DFT results

cubic double perovskite BYNO, +1% biaxial strain in the (111) plane / HSE06@PBE / calculated smallest direct gap: 4.715 eV [experimental value: unstrained Ba2YNbO6 (Fm-3m): band gap = 3.8 eV (powder, diffuse reflectance)]
Li2CuCl3 (P-3m1), at 9 GPa / r²SCAN / calculated smallest direct gap: 3.768 eV
antimony trisulfide (Sb2S3), 2D sheet / PBE0@PBE / calculated smallest direct gap: 2.019 eV
ordered Hg0.5Zn0.5S (P3m1, no. 156), -2.4% biaxial strain in the (0001) plane / PBE+U / calculated smallest direct gap: 0.300 eV